Nb2V2CN3 (Cm, #8) (under uniaxial strain of -3% in the [001] direction) was studied in DFT (PBEsol), where its density of states within about 0.2 eV of the Fermi level equals 0.456 states/eV per atom.
Within HSE06@PBE, a sheet of W2SSe3 (+3% uniaxial strain in its plane, at right angles to a shortest lattice vector, other dimensions held) is found to have a calculated smallest direct gap of 1.890 eV.
Hf3Ni2Ge3 (Cmcm, #63) was studied in DFT (PBE), where its energy of formation equals -0.70 eV per atom.
Within r2SCAN meta-GGA, a 2D sheet of Nb2CO2 (in-plane strain: -2%, biaxial) is found to have a work function of 5.82 eV.
Within BLYP, In4GaSbAs4 (I4mm, #107) (remark: doubtful) is found to have a density of states within about 0.2 eV of the Fermi level of 0.479 states/eV per atom.
Within DFT (PBEsol), Cs2TeBr3I3 (R3m, #160) is found to have an energy of formation of -1.14 eV per atom.
Within DFT (PBEsol), Tl2PBr (P4/mmm, #123) (in the Sc2PBr lattice) is found to have a density of states within about 0.2 eV of the Fermi level of 0.333 states/eV per atom and a mean Fermi velocity of 7.808 10⁵ m/s.
IrAgCuAl9 (P4mm, #99) (ε_biax = +0.75% in the (001) plane) was studied in DFT (PBEsol) (remark: doubtful), where its energy relative to the unstrained cell equals 0.725 meV/atom.
TaCo (Pm-3m, #221) was studied in DFT (PBEsol) (remark: not the ground state), where its density equals 14.12 g/cm³, its mean distance to the nearest neighbour equals 2.636 Å, its lattice constant a equals 3.044 Å and its mean distance from the Co site to its 8 nearest neighbours equals 2.636 Å.
Within PET-OMAD-S (machine-learned potential), Mg2STe (P3m1, #156) (ε_biax = +1.2% in the (11-20) plane) (remark: without LO-TO splitting) is found to have a top optical phonon of 331 cm⁻¹.
Within DFT (PBE), Y6ScAlN8 (C2/m, #12) (ε_biax = +1% in the (001) plane, all other strains zero) is found to have a calculated smallest direct gap of 0.514 eV.
BN (P-6m2) was studied in DFT-LDA, where its elastic constant C33 equals 30.07 GPa and its elastic constant C44 equals 5.81 GPa.
Within DFT (PBEsol), SnSi6C3 (Cm, #8) ([100], [010] shear strain component = +3.6%) is found to have a calculated band gap of 0.00 eV.
Within HSE06@PBE, Ga2B2N3As (Pmm2, #25) (at 6 gigapascals) is found to have a calculated band gap of 1.80 eV.
Within DFT (PBEsol), wurtzite ZnSe (P63mc) (+1.5% biaxial strain in the (0001) plane) (remark: without LO-TO splitting) is found to have a top optical phonon of 212 cm⁻¹. Experiment gives unstrained ZnSe (zinc blende, F-43m) a highest zone-centre phonon of 205 cm⁻¹ (powder, 300 K, Raman scattering).
Within revPBE+D3(BJ), Li2BaMgP2O8 (P-3, #147) (remark: doubtful: it includes the strain energy of another functional's geometry) is found to have an energy of formation of -2.59 eV per atom.
Within PET-OMat-S (machine-learned potential), TlGaSb2 (P4/mmm, #123) (remark: doubtful: it relaxed to a cell whose proportions differ from the given one's by over 8%) is found to have an energy of formation of 0.11 eV per atom.
Within rSCAN, NbCo6Ge3Si3 (P6mm, #183) is found to have a density of states within about 0.4 eV of the Fermi level of 0.546 states/eV per atom.
VTaCSi (R3m) (-1.2% biaxial strain in the (0001) plane) was studied in DFT (PBE), where its volume equals 12.9 Å³ per atom.
Within r2SCAN+rVV10+SOC, Ni3Sb2PCl (C2) (-3% uniaxial strain along [001]) is found to have a density of states within about 0.4 eV of the Fermi level of 0.479 states/eV per atom.
Li2AuGe (F-43m, #216) (under uniaxial strain of +0.8% in the [001] direction) was studied in RPBE, where its density of states within about 0.2 eV of the Fermi level equals 0.256 states/eV per atom and its mean Fermi velocity equals 9.740 10⁵ m/s.
Within DFT (PBEsol), TiO2 (Fd-3m, #227) (ε_biax = -2.4% in the (001) plane) is found to have an energy relative to the unstrained cell of 5.591 meV/atom and a mean in-plane stress, positive in tension of -1.483 GPa.
Within r2SCAN+D3(BJ), alpha-BiI is found to have a shortest distance from Bi to its first shell of neighbours of 3.028 Å and a longest distance from Bi to its first shell of neighbours of 3.126 Å.
Within rVV10, a 2D sheet of GeS is found to have an ionization potential of 5.09 eV.